We ran DFT (PBEsol) on tetragonal AuNi2Zn [I-4m2] (same cell size and shape as AuCu2Zn) (remark: without LO-TO splitting) and found that its ω_max(Γ) is 201 cm^-1.
We ran HSE06 hybrid DFT on cubic platinum monosilicide [Pm-3m] (remark: without LO-TO splitting) and found that its ω_max(Γ) is 91 cm^-1.
We ran DFT (PBEsol) on cubic boron monophosphide (remark: without LO-TO splitting) and found that its ω_max(Γ) is 810 cm^-1. Experiment gives it a highest zone-centre phonon of 794 cm⁻¹ (zinc blende, 300 K, Raman scattering).
When Au6Bi3Te2Se [Cm] (on the lattice of Au6Sb3Te2Se) is calculated with r2SCAN meta-GGA (remark: without LO-TO splitting), the ω_max(Γ) is 150 cm^-1.
When orthorhombic ReIr5 [Cmmm] (ε_biax = -1.5% in the (001) plane) is calculated with DFT (PBEsol) (remark: without LO-TO splitting), the ω_max(Γ) is 218 cm^-1.
When In2Ga2PSbAs2 [Pm] is calculated with r2SCAN meta-GGA (remark: without LO-TO splitting), the ω_max(Γ) is 315 cm^-1.
When monoclinic Cu2NiPbO4 [P2/m] (same cell size and shape as Cu2NiSnO4) is calculated with r2SCAN meta-GGA (remark: without LO-TO splitting), the ω_max(Γ) is 718 cm^-1.
When monoclinic Au2HgSiS3Te [Cm] is calculated with HSE06 hybrid DFT (remark: without LO-TO splitting), the ω_max(Γ) is 524 cm^-1.
When orthorhombic HfCoZn [Cmcm] is calculated with HSE06 hybrid DFT (remark: without LO-TO splitting), the ω_max(Γ) is 263 cm^-1.
When ScInS3 [P21/m] (+1.5% uniaxial strain along [010], other dimensions held) is calculated with r2SCAN+D3(BJ) (remark: without LO-TO splitting), the ω_max(Γ) is 382 cm^-1.
When PbZn3Se2Te2 [Amm2] is calculated with r2SCAN meta-GGA (remark: without LO-TO splitting), the ω_max(Γ) is 213 cm^-1.
When cubic TiMnRhGe [F-43m] (ε_biax = +0.8% in the (001) plane) is calculated with r2SCAN meta-GGA (remark: without LO-TO splitting), the ω_max(Γ) is 269 cm^-1.
We ran DFT (PBEsol) on tetragonal NbAu4 [I4/m] (-0.8% [001] uniaxial strain) (remark: without LO-TO splitting) and found that its ω_max(Γ) is 166 cm^-1.
We ran PET-MAD-S 1.6 (machine-learned potential) on HgInAt4 [I-4] (remark: doubtful: it relaxed to a cell whose proportions differ from the given one's by over 8%; without LO-TO splitting) and found that its ω_max(Γ) is 105 cm^-1.
When tetragonal stannic selenide [I4/mcm] is calculated with optB88-vdW (remark: without LO-TO splitting), the ω_max(Γ) is 241 cm^-1.
When rhombohedral ZnInAsS [R3m] is calculated with PET-OMAD-S (machine-learned potential) (remark: without LO-TO splitting), the ω_max(Γ) is 274 cm^-1.
We ran rVV10 on monoclinic MoSSe [Cm] (ε_biax = +1.5% in the (100) plane) (remark: without LO-TO splitting) and found that its ω_max(Γ) is 403 cm^-1. When MoSSe (P3m1) is measured, the highest zone-centre phonon is 442 cm⁻¹ (film, 1 layer, 10 K, Raman).
When trigonal AuCuCoSn [P3m1] is calculated with PET-OMat-S (machine-learned potential) (remark: without LO-TO splitting), the ω_max(Γ) is 242 cm^-1.
When rhombohedral Rb4MgP2 [R-3m] is calculated with HSE06 hybrid DFT (remark: without LO-TO splitting), the ω_max(Γ) is 473 cm^-1.
When trigonal BaSr2MgSi2O8 [P-3m1] (same cell size and shape as BaCa2MgSi2O8) is calculated with CAM-B3LYP (remark: without LO-TO splitting), the ω_max(Γ) is 1076 cm^-1.
We ran HSE06 hybrid DFT on cubic V3Se [Pm-3n] (remark: without LO-TO splitting) and found that its ω_max(Γ) is 296 cm^-1.
When rhombohedral ordered MgSe0.8Te0.2 [R3m] is calculated with r2SCAN meta-GGA (remark: without LO-TO splitting), the ω_max(Γ) is 332 cm^-1.
When InAlBi2 [P-4m2] (on the lattice of InAlSb2) is calculated with DFT (PBEsol) (remark: without LO-TO splitting), the ω_max(Γ) is 314 cm^-1.
We ran DFT (PBEsol) on tetragonal sodium zinc arsenate [I-4] (remark: without LO-TO splitting) and found that its ω_max(Γ) is 808 cm^-1.
We ran PET-OMat-S (machine-learned potential) on triclinic CaMg3Sb2N6 [P1] (remark: without LO-TO splitting) and found that its ω_max(Γ) is 737 cm^-1.
When Ca2PtZn [Amm2] is calculated with DFT (PBEsol) (remark: without LO-TO splitting), the ω_max(Γ) is 213 cm^-1.
When tetragonal W5Cr [P4/mmm] is calculated with HSE06 hybrid DFT (remark: without LO-TO splitting), the ω_max(Γ) is 331 cm^-1.
When monoclinic ordered In0.5Ga0.5Se0.75Te0.25 [Cm] (ε_biax = +2% in the (100) plane) is calculated with rVV10 (remark: without LO-TO splitting), the ω_max(Γ) is 253 cm^-1.
We ran PET-MAD-S 1.6 (machine-learned potential) on rhombohedral GaAl3BAs5 [R3m] (ε_biax = +1.5% in the (0001) plane) (remark: without LO-TO splitting) and found that its ω_max(Γ) is 616 cm^-1.
We ran DFT (PBEsol) on CsLiZnF6 [P312] (+3% shear strain between [11-20] and [1-100]) (remark: without LO-TO splitting) and found that its ω_max(Γ) is 470 cm^-1.
We ran HSE06 hybrid DFT on NaMoTl2F6 [Fm-3m] (+2% biaxial strain in the (111) plane) (remark: without LO-TO splitting) and found that its ω_max(Γ) is 517 cm^-1.
When cubic RuPtP [F-43m] is calculated with PET-OMAD-S (machine-learned potential) (remark: without LO-TO splitting), the ω_max(Γ) is 326 cm^-1.